Compound; Symmetry; Case; experiment; Functional; Result
Mn; Im-3m; -; Mn (α (A12), I-43m): ordered moment = 0.5 μB (for Mn, 24g2 site); PBE; "N(E) within ~0.2 eV of E_F 2.048 states/eV per atom; average v_F 2.636 10⁵ m/s; spin polarization near E_F 51.38 %; highest spin magnetic moment among all atomic sites 0.790 Bohr magnetons"
intermetallic Ag2Cu3; R-3m; -; -; r²SCAN; N(E) within ~0.2 eV of E_F 0.267 states/eV per atom
L21 InMnNi2; -; -; ordered moment = 3.7 μB (for Mn, 15 K, XMCD); r²SCAN; "N(E) within ~0.2 eV of E_F 0.722 states/eV per atom; average v_F 4.300 10⁵ m/s; spin polarization near E_F -52.14 %; highest spin magnetic moment among all atomic sites 3.811 Bohr magnetons"
SnCuO2 (tin copper oxide); P4mm; -; -; PBE+D3(BJ); "N(E) within ~0.2 eV of E_F 0.379 states/eV per atom; average v_F 3.597 10⁵ m/s"
intermetallic RuIrCuAl; P4mm; -; -; LDA; "N(E) within ~0.2 eV of E_F 0.864 states/eV per atom; average v_F 2.746 10⁵ m/s"
Sn2Sr2Se3Te3; Cm; -; -; PBEsol; N(E) within ~0.2 eV of E_F 0.186 states/eV per atom
Rb3Y2P3; R-3m; -; -; WC; N(E) within ~0.2 eV of E_F 0.496 states/eV per atom
MnSiSb2; P3m1; -; -; PBEsol; "N(E) within ~0.2 eV of E_F 0.470 states/eV per atom; average v_F 4.226 10⁵ m/s; spin polarization near E_F -37.88 %; highest spin magnetic moment among all atomic sites 3.275 Bohr magnetons"
Ir2PtPdSi4 (iridium platinum palladium silicide); Pm; -; -; LDA; N(E) within ~0.2 eV of E_F 0.153 states/eV per atom
intermetallic CuAl4; I4/mmm; -; -; PBE; N(E) within ~0.2 eV of E_F 0.344 states/eV per atom
intermetallic ScHfCu2; P4/mmm; -0.5% [100] uniaxial strain; -; PBE; "N(E) within ~0.2 eV of E_F 1.141 states/eV per atom; strain energy per atom 0.037 meV per atom; uniaxial stress σ (positive in tension) -0.241 GPa"
B20 MnSi; P2_13; -2.25% (001) biaxial strain; unstrained MnSi (P213): ordered moment = 0.4 μB (for Mn, roughly, in the limit of 0 K); PBEsol; "N(E) within ~0.2 eV of E_F 0.753 states/eV per atom; spin polarization near E_F -23.17 %; highest spin magnetic moment among all atomic sites 0.799 Bohr magnetons; strain energy per atom 17.30 meV per atom; average in-plane stress (tensile positive) -11.31 GPa"
VTiO3 (vanadium titanium oxide); Pm-3m; at 4 GPa; -; PBEsol; "N(E) within ~0.2 eV of E_F 0.749 states/eV per atom; spin polarization near E_F 98.80 %; highest spin magnetic moment among all atomic sites 2.709 Bohr magnetons"
intermetallic IrCoAl2; P4/mmm; +2.4% [001] uniaxial strain; -; PBE; "N(E) within ~0.2 eV of E_F 0.329 states/eV per atom; average v_F 4.068 10⁵ m/s; spin polarization near E_F 41.52 %; highest spin magnetic moment among all atomic sites 0.341 Bohr magnetons"
Sr; Im-3m; -; -; rSCAN; N(E) within ~0.2 eV of E_F 1.420 states/eV per atom
Ga2AsBi; R3m; -; -; PBEsol; "N(E) within ~0.2 eV of E_F 0.107 states/eV per atom; total energy with respect to the P3m1 structure -14.07 meV per atom"